Crystal; Symmetry; Case; Method; Remark; Result; measured
Sn3GeTe2Se2; Cm, monoclinic; -; DFT-HSE06; -; theoretical band gap 0.00 eV; -
tantalum niobium phosphide (TaNbP2); Imm2, orthorhombic; -; HSEsol; doubtful: the step to a band edge, which was taken from another method's bands, may not hold here; theoretical band gap 0.00 eV; -
tungsten molybdenum nitride (WMo7N8); Cm, monoclinic; neutral vacancy on the molybdenum sublattice (V_Mo) (site 4 of 5), periodic cell with 32 atoms; DFT-PBE; -; density of electronic states g(E) within roughly 0.4 eV on either side of the Fermi level 0.430 states/eV per atom; -
TaNbVCN2; Pm; -; DFT-PBEsol; -; mean atomic volume 10.7 Å³ per atom; -
hafnium zirconium titanium silicide (Hf2ZrTiSi4); Pm, monoclinic; neutral vacancy on the silicon sublattice (V_Si) (site 1 of 4), periodic cell with 32 atoms; DFT-PBEsol; -; density of electronic states g(E) within roughly 0.4 eV on either side of the Fermi level 0.462 states/eV per atom; -
W2S3Te; Pmn2_1, orthorhombic; -; PET-OMAD-S+D3(BJ) (machine-learned potential); -; mean atomic volume 18.3 Å³ per atom; -
Fe5Co2Ni3 intermetallic; P4/mmm, tetragonal; -; DFT-PBEsol; -; "density of electronic states g(E) within roughly 0.4 eV on either side of the Fermi level 1.091 states/eV per atom; spin polarisation near the Fermi level -21.06 %; maximum site-projected spin moment 2.547 μ_B"; -
TaMoN2; P3; In substituting for Mo (site 2 of 3), 1 in 9; DFT-r2SCAN; -; "unit-cell parameter a 5.191 Å; c-axis lattice parameter 5.793 Å; mean dopant–neighbour distance over the 6 closest atoms 2.246 Å; lattice volume change on a per-atom basis 1.414 %"; -
SnPbSSe; R3m, rhombohedral; neutral vacancy on the selenium sublattice (V_Se), 28-atom supercell, referenced to the pure elements; DFT (LDA); doubtful: it includes the strain energy of another functional's geometry; formation enthalpy 2.32 eV; -
α-GeTe; R3m; neutral Ge vacancy, 32-atom cell, Te-rich; DFT-r2SCAN; doubtful: it includes the strain energy of another functional's geometry; formation enthalpy 0.62 eV; -
niobium tungsten boride (NbWB4); P-6m2, hexagonal; neutral vacancy on the niobium sublattice (V_Nb), periodic cell with 48 atoms; DFT-PBEsol; -; density of electronic states g(E) within roughly 0.4 eV on either side of the Fermi level 0.235 states/eV per atom; -
Bi2O2S; I4/mmm, tetragonal; chlorine at the oxygen position (Cl_O), 1 out of 10; LAK; doubtful: it includes the strain energy of another functional's geometry; energy of substitution 3.05 eV; -
cadmium tin oxide (CdSn3O4); -; aluminum at the tin position (Al_Sn) (site 1 of 2) in a sheet, doped with 16.7% aluminum; DFT-PBEsol; doubtful: the average over energy may be far from the value at the Fermi level itself, and can even change the other way; density of electronic states g(E) within roughly 0.4 eV on either side of the Fermi level 0.175 states/eV per atom; -
NbRu3; P4/mmm; Cu substituting for Ru (site 2 of 2), under -1.6% of biaxial strain in the (001) plane, 4.17% Cu; DFT (LDA); -; density of electronic states g(E) within roughly 0.4 eV on either side of the Fermi level 1.013 states/eV per atom; -
Al2PN; -; sheet; revTPSS; -; ionization potential 4.56 eV; -
(11-20) InAlAsBi surface; R3m, rhombohedral; 20.1 Å slab; DFT-r2SCAN; -; surface energy σ 0.50 J/m2; -
scandium tantalum germanide (ScTaGe4); F222, orthorhombic; -; MACE-MPA-0 (machine-learned potential); -; bulk elastic modulus 139 GPa; -
(100) Sc4O3Se2S surface; C2, monoclinic; 17.5 Å slab; DFT (LDA); doubtful: the cells may differ in a second way, such as a distortion that only some of them made, so their differences needn't come from the stated change; conduction band minimum below the vacuum level 3.53 eV; -
Fe2Ni3 intermetallic; -; (001) film, slab thickness ca. 13 Å, Miller indices {110} in the underlying cubic lattice, Pd substitution at the outermost Ni positions; AM05; -; total magnetic moment per atom 1.47 μ_B/atom; -
(100) α-cristobalite SiO2 surface; -; 7.6 Å slab; PBE0@PBE; -; theoretical Eg (direct) 8.285 eV; bulk SiO2 (P42/mnm): optical gap 8.75 eV (single crystal, 290 K, optical absorption threshold)
trirutile Ta2MgO6; -; titanium at the tantalum position (Ti_Ta), 1 out of 8; PET-MAD-S 1.6+D3(BJ) (machine-learned potential); -; energy of substitution 1.70 eV; -
Ga5P2As3; Imm2; (100) surface, 7.9 Å film; DFT-PBEsol; -; ionization potential 5.11 eV; -
GeSi3O8; C2, monoclinic; -; DFT-r2SCAN; -; mean atomic volume 14.3 Å³ per atom; -
copper sulfide (CuS2); Pa-3, cubic; cobalt at the copper position (Co_Cu), 1 out of 8; PET-OMat-S (machine-learned potential); -; energy of substitution -0.94 eV; -
titanium niobium carbide (TiNbC2); R-3m, rhombohedral; (11-20) facet, 7.7 Å slab; PET-OMAD-S (machine-learned potential); -; surface energy σ 3.65 J/m2; -
copper chromium iron sulfide (CuCr4FeS8); F-43m, cubic; -; DFT-PBEsol; not the ground state; unit-cell parameter a 9.715 Å; a = 9.907 Å (diffraction)
zinc lanthanum oxide (ZnLa2O4); I4/mmm, tetragonal; -; SevenNet-l3i5 (machine-learned potential); -; mean atomic volume 14.1 Å³ per atom; -
WNbS3Se; C2/m, monoclinic; sheet, number of layers: 2; vdW-DF2; -; density of electronic states g(E) within roughly 0.2 eV on either side of the Fermi level 0.582 states/eV per atom; -
(100) Al2GaPAs2 surface; Imm2, orthorhombic; 8.0 Å slab; DFT-PBE; -; surface energy σ 0.70 J/m2; -
RuCuAl4 intermetallic; P4/mmm, tetragonal; platinum at the copper position (Pt_Cu), doped with 12.5% platinum; DFT-PBE; -; density of electronic states g(E) within roughly 0.4 eV on either side of the Fermi level 0.369 states/eV per atom; -
Mg2SiSe6S; R3, rhombohedral; sheet, number of layers: 2; DFT-HSE06; doubtful: the step to a band edge, which was taken from another method's bands, may not hold here; ionization potential 5.52 eV; -
InAlGa10P10As2; P1, triclinic; neutral arsenic self-interstitial (As_i), 24-atom supercell, referenced to the pure elements; SevenNet-0+D3(BJ) (machine-learned potential); -; formation enthalpy 1.35 eV; -